First-principles data

Formula	Space group	Method	Result	experiment
trigonal PtSi$_2$Zn	No. 164	GGA-PBE	D(E$_F$) 0.437 states/eV per atom; Fermi velocity averaged over the Fermi surface 7.199 10⁵ m/s	-
hexagonal InTe	No. 194	r2SCAN+D3(BJ)	mean atomic volume 36.1 A^3/atom	InTe (Fm-3m): volume = 29.22 Å³/atom (diffraction)